Simulation summary

C6H9FO4 [P212121], at 4 GPa
functional: r2SCAN+D3(BJ)
lowest optical-branch frequency at the BZ center (negative for an imaginary mode): 54.11 cm-1

tetragonal ordered MnPt₅As₀.₅P₀.₅ [I4/mmm, No. 139], NSP calculation
functional: DFT-LDA
near-Fermi-level density of states (DOS, window half-width ≈ 0.4 eV): 1.466 states/eV per atom

orthorhombic Pt₂PdPbO₆ [Cmmm, No. 65]
functional: DFT-LDA
volume: 12.1 Å^3/atom

hexagonal AlW₄GeC₂ [P-6m2, No. 187]
functional: HSE
elastic stiffness coefficient c33: 394.2 GPa
elastic stiffness coefficient c44: 110.5 GPa
νH: 0.306
vL (polycrystal): 5.251 km/s
transverse wave speed cT in a polycrystalline solid: 2.777 km/s
Debye temperature from elastic constants: 391.1 K

tetragonal ZnCuSrAs₂ [I-4m2, No. 119]
functional: PET-MAD-S 1.6 (machine-learned potential)
ΔEf: -0.66 eV atom⁻¹

monoclinic C₁₈H₁₀Cl₂N₂O₄ [P2₁/c, No. 14]
functional: PET-OMAD-S+D3(BJ) (machine-learned potential)
lowest optical-branch frequency at the BZ center (negative for an imaginary mode): 36.43 cm-1

monoclinic HgSn₂Pb₃Te₆ [C2/m, No. 12]
functional: GGA-PBEsol
ΔEf: -0.27 eV atom⁻¹

cubic Rh₂CuO₄
functional: MACE-MPA-0 (machine-learned potential)
volume: 11.4 Å^3/atom
experimental value: Rh2CuO4 (I41/amd): volume = 10.76 Å³/atom (295 K, diffraction)

orthorhombic germyl chloride (GeH₃Cl) [Cmc2₁, No. 36], at 1 gigapascals
functional: DFT-LDA
CBM effective mass: 0.52 m_e

orthorhombic ordered CdHf₀.₅Zr₀.₅N₂ [Imma, No. 74], Imma ordering, 62% unlike pairs
functional: GGA-PBEsol
ΔEf: -0.72 eV atom⁻¹

orthorhombic ordered CdS₀.₆Te₀.₄ [Imm2, No. 44]
functional: Stillinger-Weber (force field)
Hill shear modulus: 29.24 GPa
Hill-averaged Young's modulus: 73.82 GPa
νH: 0.262
vL (polycrystal): 4.107 km/s
transverse wave speed cT in a polycrystalline solid: 2.331 km/s
Debye temperature from elastic constants: 253.5 K

tetragonal Sn₃CuO₄ [I4mm, No. 107]
functional: HSE06+D3(BJ)
remark: not the ground state; doubtful: it includes the strain energy of another functional's geometry
ΔEf: -1.06 eV atom⁻¹